Calculated properties

orthorhombic Sm3NbO4S3 [Pna2_1] / DFT (r2SCAN) (remark: 4f levels left out) / energy above hull: 0.0 meV/atom / density: 6.35 g/cm³
trigonal CaMgNi2Ge2 [P-3m1] / DFT (r2SCAN) / absorption of a small sphere in water (400 to 700 nm): 25 μm²/μm³ / absorption of a small sphere in water (700 to 1350 nm): 6.3 μm²/μm³
tetragonal SrPdGe [I4_1md] / DFT (r2SCAN) / mean Bader basin volume (Sr): 19.4 Å³ / mean Bader basin volume (Pd): 27.0 Å³ / mean Bader basin volume (Ge): 25.7 Å³
tetragonal Tl2MnCrF6 [I4/mmm] / hybrid DFT (HSE06) / calculated least direct gap: 2.68 eV / calculated band gap with spin-orbit coupling: 2.40 eV
tetragonal Nb2FePtSn2 [I-42d] / DFT (r2SCAN) / electron effective mass: 0.32 m_e
tetragonal BiO2 [I4/m] / DFT (r2SCAN) / volume: 19.9 Å³/atom [measured: BiO2 (P21/m): volume 23.80 Å³/atom (298 K, diffraction)]
monoclinic C9H3Co2FO6 [C2/c] / r2SCAN+rVV10 / electrons per atom (filled shells, O 2p): 4.7 / band centre from the valence band top (filled shells, O 2p): -4.82 eV / electrons per atom (filled shells, F 2p): 5.7 / band centre from the valence band top (filled shells, F 2p): -5.62 eV
orthorhombic IrPTe [Pmn2_1] / DFT (r2SCAN) / electron density of states mass: 1.0 m_e / effective density of conduction states at 300 K: 2.5e+19 per cm³ / distance to the next conduction band: 0.00 eV / hole mass: 0.30 m_e / hole density of states mass: 0.51 m_e / effective density of valence states at 300 K: 9.1e+18 per cm³